| Compound | Symmetry | System | Functional | Remark | Result | lab value |
|---|---|---|---|---|---|---|
| MgP2SnS6 | - | freestanding sheet | DFT-PBEsol | - | conduction band minimum below the vacuum level 3.97 eV | - |
| Ta2Co3Si | P63/mmc | - | DFT-PBE | - | formation energy from the elements -0.50 eV per atom | - |
| cubic SrTiO3 | Pm-3m, #221 | at 12 GPa | rigid-ion Morse (force field) | without LO-TO splitting | maximum zone-center phonon frequency (no LO-TO splitting) 758 cm-1 | SrTiO3 (cubic perovskite, Pm-3m) at ambient pressure: highest zone-centre phonon = 544 cm⁻¹ (single crystal, 300 K, infrared ellipsometry) |
| orthorhombic Sc3InN4 | Pmmm, #47 | +1.5% shear strain between [100] and [010] | PBEsol0 | - | calculated band gap E_g 2.44 eV | - |
| tetragonal Bi2FeAlO6 | P4/mmm, #123 | - | SCAN | doubtful | net spin moment 0.47 Bohr magnetons per atom | - |
| hexagonal V2STe2 | P-6m2, #187 | spins ferromagnetic | DFT-PBEsol | - | DOS near E_F (about ±0.4 eV) 0.655 states/eV per atom; near-E_F spin polarization -28.47 %; maximum site-projected spin moment 1.005 μ_B | - |
| tetragonal Cu | I4/mmm, #139 | - | SevenNet-0 (machine-learned potential) | doubtful | cell volume per atom 11.8 A^3/atom | Cu (Fm-3m): volume = 11.58 Å³/atom (diffraction) |
| monoclinic Ti3MoN2 | Pc, #7 | - | PET-OMat-S (machine-learned potential) | - | G_VRH 86.74 GPa; aggregate Young's modulus Y (VRH) 225.0 GPa; highest Γ-point phonon frequency of the simulation cell 629.1 cm-1; relative energy vs. Imm2 ordering -10.38 meV per atom | - |